Calculated properties

Q: What does PW91 give for GaAlAsSb (P3m1, no. 156)?
A: The min. optical phonon freq. at Γ (imag. as negative) is 49.15 cm⁻¹.

In experiments on unstrained NaNO2 (Imm2), the volume is 13.83 Å³/atom (diffraction).
Task: estimate the PBE+D3 result for NaNO₂ (Imm2, no. 44) (uniaxial [010] strain of -1%).
Answer: atomic volume 13.5 A^3/atom

Task: estimate the r2SCAN+rVV10 result for MgTiGeO₅ (Amm2, no. 38) (-1.2% equibiaxial strain in (010)).
Answer: theoretical bandgap 3.19 eV

Q: What does r2SCAN give for MgZnO2 (Cm) (at 2 GPa)?
A: The longest Mg bond length in the first coordination shell is 1.962 Å and the relative change in volume ΔV/V0 is -1.392 %.

Q: What does PBEsol give for BaPbTi₂O₆ (Amm2, no. 38) (+0.75% equibiaxial strain in (001))?
A: The lattice parameter a is 7.909 Å, the b lattice parameter is 5.677 Å, the c lattice constant is 5.666 Å, the crystal density is 7.000 g/cc, the average nearest-neighbor distance ⟨dNN⟩ is 2.032 Å and the shortest Ti–neighbor distance in the first coordination shell is 1.857 Å.

Task: estimate the LDA result for VMoSe₃S (P3m1, no. 156) (at 1 GPa).
Answer: total magnetic moment per atom 0.06 μB/atom

Task: estimate the PBE0 result for Ga₃SbAs₂ (P3m1, no. 156).
Answer: theoretical bandgap 1.20 eV

Experimentally, unstrained NbC (NaCl type, Fm-3m) has a bulk modulus of 311 GPa.
Q: What does PBE give for NbC (Fm3̄m, no. 225) (at the lattice parameters of VC)?
A: The bulk modulus B is 704 GPa.

Task: estimate the SevenNet-0 (machine-learned potential) result for Ca₂CdZnO₄ (P4/mmm, no. 123).
Answer: C44 60.68 GPa

Q: What does r2SCAN give for HgInGaTe₄ (I4̄, no. 82)?
A: The heat of formation is -0.39 eV per atom.

Task: estimate the Stillinger-Weber (force field) result for CdZnSe₂ (R3m, no. 160) (ε_biax = +3% in the (0001) plane, all other strains zero).
Answer: min. optical phonon freq. at Γ (imag. as negative) 72.98 cm⁻¹

Q: What does r2SCAN give for HfZrCN (R3m, no. 160)?
A: The heat of formation is -1.62 eV per atom.

Q: What does PBE give for Hf₄Ta₂CN₅ (P3̄m1, no. 164)?
A: The density of states N(E) averaged over approximately EF ± 0.4 eV is 0.236 states/eV per atom.

Q: What does AM05 give for AgAuCuSn (P3m1) (remark: doubtful)?
A: The average electron speed at the Fermi level is 9.632 10⁵ m/s.

Q: What does PBEsol give for Ir₄GeSi₃ (Pmc2₁, no. 26) (remark: doubtful)?
A: The density of states N(E) averaged over approximately EF ± 0.4 eV is 0.401 states/eV per atom.

As measured, LiI (Fm-3m) has a static permittivity of 16.85.
Q: What does PBEsol give for hexagonal LiI?
A: The static dielectric constant ε0 is 5.0.

Task: estimate the PBEsol result for CuSbOSe (R3m) (at 4 GPa).
Answer: atomic volume 17.2 A^3/atom

Q: What does revPBE give for LiCdP (F4̄3m, no. 216) (at the lattice parameters of LiZnP)?
A: The hole effective mass (harmonic mean over directions) is 0.210 m0.

When RuAl (Pm-3m) is measured, the volume is 13.39 Å³/atom (diffraction).
Task: estimate the revPBE result for B2 RuAl.
Answer: atomic volume 13.8 A^3/atom

Q: What does LDA give for RbCuMnN₂ (P4̄m2, no. 115) (at 1.5 GPa)?
A: The theoretical bandgap is 0.00 eV.

Task: estimate the r2SCAN result for BAl₅N₅P (P3m1, no. 156) (remark: doubtful: it includes the strain energy of another functional's geometry).
Answer: heat of formation -1.36 eV per atom

Q: What does r2SCAN give for MoPtSeTe₃ (P3m1, no. 156) (remark: doubtful: it includes the strain energy of another functional's geometry)?
A: The heat of formation is -0.15 eV per atom.

Task: estimate the SevenNet-l3i5 (machine-learned potential) result for GaB3P2Sb2 (R3m).
Answer: C44 48.90 GPa, VRH Poisson's ratio 0.268, empirically predicted hardness HV 8.054 GPa, longitudinal acoustic velocity (polycrystalline average) 5.779 km/s, shear sound speed (polycrystalline) 3.253 km/s and Debye temperature derived from elastic moduli 420.8 K

Q: What does r2SCAN+D3(BJ) give for ScTe₂Bi₃Se (R3m, no. 160)?
A: The density of states N(E) averaged over approximately EF ± 0.2 eV is 0.481 states/eV per atom.